Calculated properties

Compound	Space group	Method	Remark	Result	experiment
AcAgCl4 (actinium silver chloride)	C2/m, no. 12	HSE06	-	computed least direct gap 4.23 eV; computed band gap with spin-orbit coupling 4.11 eV; computed least direct gap with spin-orbit coupling 4.22 eV	-
FrAlSe2 (francium aluminum selenide)	C2/c, no. 15	HSE06	-	computed least direct gap 3.63 eV; computed band gap with spin-orbit coupling 3.60 eV; computed least direct gap with spin-orbit coupling 3.62 eV	-
Pr2Fe2O3Se2	I4/mmm, no. 139	HSE06	4f levels left out	computed least direct gap 3.01 eV	-
columbite MgNb2O6	-	GW (G0W0 from r²SCAN)	-	computed least direct gap 5.56 eV; quasiparticle weight at valence top 0.75; quasiparticle weight at conduction bottom 0.79; computed band gap with spin-orbit coupling 5.56 eV; computed least direct gap with spin-orbit coupling 5.56 eV	optical gap = 4.2 eV (single crystal, 15 K, optical absorption edge)